Simulation summary

We ran BEEF-vdW on a (101) film of YAuBi2 (about 8 Å thick ({112} on the underlying tetragonal axes), with Sn for the outermost Bi) and found that its DOS within ~0.2 eV of E_F is 0.706 states/eV per atom.
When Ce substituting for Th in K2SrThSe4 in P2/m (1 in 4) is calculated with DD-r2SCANH, the calculated largest gap near E_F is 2.537 eV and the calculated energy gap between occupied and unoccupied states is 2.537 eV.
When monoclinic In5MgNi6 (1 0 0) in C2/m, No. 12 (13.1 Å film) is calculated with r2SCAN+rVV10 (remark: doubtful: it includes the strain energy of another functional's geometry), the surface energy per unit area is 1.4 J m⁻².
When orthorhombic In3Ir (1 0 0) in Pnma, No. 62 (7.5 Å film) is calculated with HSEsol, the calculated bandgap energy is 0.0 eV. In the lab, bulk In3Ir (P42/mnm) shows a band gap of 0 eV (metallic, no gap).
We ran PET-OMat-S (machine-learned potential) on the Mg_Y[0] defect in monoclinic LaMg9Y2 in C2/m, No. 12 (36-atom cell, from the pure elements) and found that its formation energy is 0.3 eV.
When trigonal ordered Sn0.75Si0.25O2 in P3m1, No. 156 is calculated with rigid-ion Morse (force field), the highest zone-center phonon frequency of the computed cell is 1004 cm-1.
We ran DFT-PBEsol on the V_Al[0] defect in orthorhombic ordered CuIn0.5Al0.5O2 in Pmma, No. 51 (32-atom cell, from the pure elements) and found that its formation energy is 9.3 eV.
We ran DFT-r2SCAN on the (100) surface of Pd7InGe2 in I4/mmm (6.0 Å film) and found that its workfunction is 4.7 eV.
When the (11-20) surface of LaAg8Te6 in R-3 (7.6 Å film) is calculated with DFT-HSE06, the DOS within ~0.2 eV of E_F is 0.290 states/eV per atom.
We ran HSE12s on tetragonal AgCu4 (1 1 0) in P4/nmm, No. 129 (7.6 Å film) (remark: doubtful: it includes the strain energy of another functional's geometry) and found that its surface energy per unit area is 1.1 J m⁻².
When the V_P[0] defect (site 2 of 6) in rhombohedral AlAsIn6P6 in R3m, No. 160 (42-atom cell) is calculated with r2SCAN+D3(BJ) (remark: doubtful), the M_tot per cell is 0.333 Bohr magnetons and the largest atomic spin magnetic moment is 0.035 Bohr magnetons.
We ran HISS on orthorhombic AsBiCa2Cd (1 1 0) in Cmc21, No. 36 (8.6 Å film) and found that its calculated bandgap energy is 0.9 eV.
When the (10-11) surface of In8GaSn6 in R-3 (13.6 Å film) is calculated with DFT-HSE06, the calculated bandgap energy is 0.0 eV.
We ran TM on monoclinic Al5Ni4Ru (1 1 0) in C2/m, No. 12 (7.7 Å film) and found that its workfunction is 4.6 eV.
We ran PET-OMat-S (machine-learned potential) on the Vac_V[0] defect (next to 3 C and 3 N) in trigonal CN2Nb2V in P3m1, No. 156 (48-atom cell, from the pure elements) and found that its formation energy is 3.6 eV.
We ran DFT-PBEsol on triclinic Ba8Pt4Sr in P-1, No. 2 and found that its DOS within ~0.4 eV of E_F is 0.662 states/eV per atom.
When hexagonal Ta4V3 in P6/mmm, No. 191 is calculated with DFT-PBEsol, the DOS within ~0.4 eV of E_F is 1.029 states/eV per atom.
We ran r2SCAN+SOC on the Nb_Hf defect (14-fold site) in trigonal CoHf6P2 in P31m, No. 157 (1 in 18) and found that its DOS within ~0.4 eV of E_F is 0.635 states/eV per atom.
We ran DFT-HSE06 on the Te_Se defect (site 1 of 2) in monoclinic ordered PbS0.625Se0.375 in P2/m, No. 10 (1 in 6) and found that its calculated largest gap near E_F is 0.783 eV and its calculated energy gap between occupied and unoccupied states is 0.783 eV.
We ran AM05 on a (100) surface slab of Al2InZn2 (about 10 Å thick (on the ordered crystal's own axes), with Sn for the outermost In) and found that its workfunction is 4.1 eV.
When hexagonal Ge3HfPRh6 in P-6m2, No. 187 is calculated with DFT-PBEsol, the DOS within ~0.4 eV of E_F is 0.465 states/eV per atom.
When K2SnTeO6 in R3 is calculated with DFT-PBEsol, the calculated largest gap near E_F is 2.627 eV and the calculated energy gap between occupied and unoccupied states is 2.627 eV.
We ran PBEsol+DMFT on tetragonal As2Co4Hf (1 0 0) in P42/mnm, No. 136 (10.4 Å film) and found that its calculated bandgap energy is 0.0 eV.
We ran BEEF-vdW on a (100) surface slab of NiScSn (about 10 Å thick, with Ge for the outermost Sn) and found that its workfunction is 4.4 eV.